Calculated properties

At the PBE+D3(BJ) level, AuAlNCl in #160 (remark: doubtful) shows a V/N of 19.2 Å³/atom.
According to DFT-PBE, Sc2AlGaO6 in #8 ((010)-plane biaxial strain: -1.2%) has a V/N of 11.1 Å³/atom.
According to DFT-PBEsol, V3PdCu3Mg in #99 ((001)-plane biaxial strain: +1.2%) has a V/N of 13.3 Å³/atom.
At the DFT-PBE level, La2MoN2O2 in P-6m2 (at 10 GPa) shows a V/N of 14.5 Å³/atom.
According to DFT-PBEsol, PbGa2H2 in #164 has a V/N of 15.0 Å³/atom.
According to PET-OMat-S (machine-learned potential), TiO2 in P6222 (+2% biaxial strain in the (10-10) plane) has a V/N of 20.5 Å³/atom. Experiment gives unstrained TiO2 (P42/mnm) a volume of 10.40 Å³/atom (diffraction).
At the PET-OMAD-S (machine-learned potential) level, CdZn4S5 in R3m (+1.2% biaxial strain in the (0001) plane) shows a V/N of 20.6 Å³/atom.
At the DFT-PBE level, Sr2PbTiO6 in #87 shows a V/N of 13.6 Å³/atom.
According to revPBE, InGa in #166 has a V/N of 24.1 Å³/atom.
At the PBE+U level, Ba6Y2Fe4O15 in C2 shows a V/N of 16.9 Å³/atom.
According to DFT-PBEsol, marcasite FeTe2 in Pnnm has a V/N of 20.4 Å³/atom. Measurements on FeTe2 (Pnnm) find a volume of 21.44 Å³/atom (diffraction).
At the Stillinger-Weber (force field) level, Zn8Se7Te in #160 (uniaxial strain ∥ [0001]: +0.75%) shows a V/N of 23.7 Å³/atom.
According to PET-OMAD-S (machine-learned potential), diphosphorus pentaselenide (P2Se5) in #43 has a V/N of 28.0 Å³/atom. In experiments on P2Se5 (P21/c), the volume is 26.97 Å³/atom (295 K, diffraction).
According to DFT-PBEsol, YInGa2N4 in #47 (at p = 15 GPa) has a V/N of 11.0 Å³/atom.
At the MACE-MPA-0 (machine-learned potential) level, Pb2CdSSe2 in #71 shows a V/N of 27.2 Å³/atom.
At the DFT-PBEsol level, Th3In5 in Cmcm shows a V/N of 26.8 Å³/atom.
At the DFT-r2SCAN level, Zr4Nb2CN5 in #164 shows a V/N of 11.7 Å³/atom.
According to rev-vdW-DF2, HgCdSe2 in P3m1 (at 3 GPa) has a V/N of 28.5 Å³/atom.
According to DFT-PBEsol, SnGeSi2N4 in #82 has a V/N of 12.5 Å³/atom.
According to DFT-r2SCAN, Pd4GeSn in P-6m2 (at 7.5 GPa) has a V/N of 15.3 Å³/atom.
At the PET-OMat-S (machine-learned potential) level, 19H-carborundum in #156 shows a V/N of 10.5 Å³/atom. In experiments on it, the volume is 10.34 Å³/atom (diffraction).
At the DFT-r2SCAN level, NaSnP in P63mc shows a V/N of 25.6 Å³/atom.
According to PET-OMat-S (machine-learned potential), CuNiTe2 in #166 has a V/N of 19.6 Å³/atom.
According to DFT-r2SCAN, Mg3SnZr2O9 in #65 (at p = 12 GPa) has a V/N of 12.4 Å³/atom.